formula  symmetry  case  theory  remark  result  measured
Al₂PAs  P3m1, no. 156  -  PBE0  -  theoretical lowest direct bandgap 3.315 eV  -
Mg2SnZnO4  I4mm  at 4 GPa  DFT (PBEsol)  -  theoretical VBM–CBM gap 1.70 eV  -
BeGa₂O₄  P2₁/m, no. 11  biaxially strained by +1.2% in the (001) plane  GFN1-xTB (tight binding)  -  V/N 11.9 A^3/atom  -
Pb₄SeTe₃  R3̄m, no. 166  -3% uniaxial strain parallel to [112̄0]  GFN1-xTB (tight binding)  -  energy relative to the unstrained structure 4.591 meV per atom; stress along the uniaxial loading direction (positive for tension) -1.625 GPa  -
CaSO₄  F4̄3m, no. 216  +1% strain along [001], no Poisson relaxation  MACE-MPA-0+D3(BJ) (machine-learned potential)  -  min. optical phonon freq. at Γ (imag. as negative) -55.69 cm^-1  -
InNbO4  I41md  at 15 GPa  HSE06@PBE  -  theoretical VBM–CBM gap 4.44 eV  -
K₂CuBiCl₆  Fm3̄m, no. 225  -  rev-vdW-DF2  -  V/N 28.1 A^3/atom  -
Cu₂PbPAs  P4mm, no. 99  -  PET-OMat-S (machine-learned potential)  -  C11 70.03 GPa; C12 33.46 GPa; C13 46.42 GPa; C33 90.59 GPa; C44 -6.37 GPa  -
Zn₂SSe  P3m1, no. 156  -2.25% strain along [0001], no Poisson relaxation  Stillinger-Weber (force field)  -  energy relative to the unstrained structure 5.179 meV per atom; stress along the uniaxial loading direction (positive for tension) -3.478 GPa  -
LiV₂O₄  P2₁/m, no. 11  -  DFT (PBEsol)  -  magnetic moment per atom 0.43 Bohr magnetons per atom  -
3C-SiC  F-43m  -  DFT (PBE)  doubtful: it includes the strain energy of another functional's geometry  total-energy difference E − E_R3m 0.58 meV per atom  -
Ga₃AlAs₄  Amm2, no. 38  at 6 GPa  DFT (PBE)  without LO-TO splitting  highest Γ-point phonon frequency 384 cm^-1  -
beta-brass (CuZn)  -  -  LDA (VWN)  doubtful  mean Fermi speed 13.60 10⁵ m/s  -
wurtzite InSb  P63mc  +1.6% uniaxial strain along [1-100]  DFT (PBE)  -  energy relative to the unstrained structure 1.174 meV per atom; stress along the uniaxial loading direction (positive for tension) 0.835 GPa  -
IrMoO₅  Amm2, no. 38  -  DFT (PBEsol)  -  DOS near E_F (about ±0.2 eV) 0.257 states/eV per atom  -
cubic PdS₂  -  -  DFT (PBEsol)  -  V/N 16.7 A^3/atom  PdS2 (Pbca): volume 18.99 Å³/atom (diffraction)
IrRuCo2  P4/mmm  -  DFT (PBE)  -  formation energy 0.09 eV atom⁻¹  -
ZnSnO₃  R32, no. 155  -  rigid-ion Morse (force field)  -  min. optical phonon freq. at Γ (imag. as negative) 114.2 cm^-1  -
Sr₂TiMnO₆  P4/mmm, no. 123  -  DFT-LDA  not the ground state; doubtful  DOS near E_F (about ±0.2 eV) 0.115 states/eV per atom; spin polarisation of the electronic states near the Fermi level 87.73 %  -
Cu₄Mn₄PAs₃  Amm2, no. 38  biaxially strained by +1% in the (001) plane  DFT (PBEsol)  not the ground state; doubtful  half-trace of the in-plane stress tensor (compression negative) 1.192 GPa  -
CsKBr₂  P3̄m1, no. 164  -  DFT (PBE)  -  m_h* (harmonic average over directions) 1.613 m₀  -
SbFeO₃  R3c, no. 161  +0.75% [112̄0]/[0001] shear strain  DFT (PBEsol)  doubtful  theoretical lowest direct bandgap 0.991 eV  -
CdHgZnS3  P3m1  +2% biaxial strain in the (0001) plane  PET-MAD-S 1.6 (machine-learned potential)  -  min. optical phonon freq. at Γ (imag. as negative) 28.35 cm^-1  -
TiO₂  C2/c, no. 15  -  PET-MAD-S 1.6 (machine-learned potential)  -  Hill-averaged shear modulus G_H 12.69 GPa; isotropic Young's modulus in the Voigt–Reuss–Hill (VRH) scheme 33.81 GPa; ν (Hill average) 0.332; polycrystalline longitudinal elastic wave velocity v_l 4.291 km/s; polycrystalline shear wave velocity 2.153 km/s; Debye temperature from elastic constants 284.4 K  TiO2 (P42/mnm): Poisson's ratio 0.28 (296 K, purity 99.6%, sample density 4.01 g/cm3); TiO2 (phase not stated): transverse speed of sound 5.13 km/s (298 K), Debye temperature 781 K (298 K, from elastic constants, sound velocities); TiO2 (rutile, P42/mnm): shear modulus 108.1 GPa (isotropic polycrystalline average), Young's modulus 283 GPa (ceramic), longitudinal speed of sound 9.15 km/s (polycrystal)
Sr2ScTaO6  Pmm2  -  HSE06 hybrid DFT  -  theoretical VBM–CBM gap 2.81 eV  -
zinc-blende ZnO  -  -4.5% equibiaxial strain in (110), other strain components zero  DFT (PBEsol)  without LO-TO splitting  highest Γ-point phonon frequency 481 cm^-1  unstrained ZnO (P63mc): highest zone-centre phonon 551.7 cm⁻¹ (single crystal, 10 K, inelastic neutron scattering)
Hf₃SnO₈  P4̄m2, no. 115  at 4 GPa  DFT (PBEsol)  -  V/N 10.8 A^3/atom  -
Sc₂SeTe₂  R3m, no. 160  -  GW (G0W0 from PBE)  -  theoretical VBM–CBM gap 1.33 eV  -
Ni₂HgGe  Fm3̄m, no. 225  -  r2SCAN meta-GGA  -  V/N 14.0 A^3/atom  -
ScGa2AlO6  R3  -  DFT (PBE)  -  length of lattice vector a 5.093 Å; cell parameter along the c axis 13.58 Å; mass density 5.018 g cm⁻³; nearest-neighbor distance averaged over all atoms 1.942 Å  -
Mo2S3Te  P3m1  -  DFT-LDA  -  theoretical VBM–CBM gap 0.28 eV  -
SnPb₄Si  P3m1, no. 156  -  AM05  doubtful: it includes the strain energy of another functional's geometry  formation energy 0.35 eV atom⁻¹  -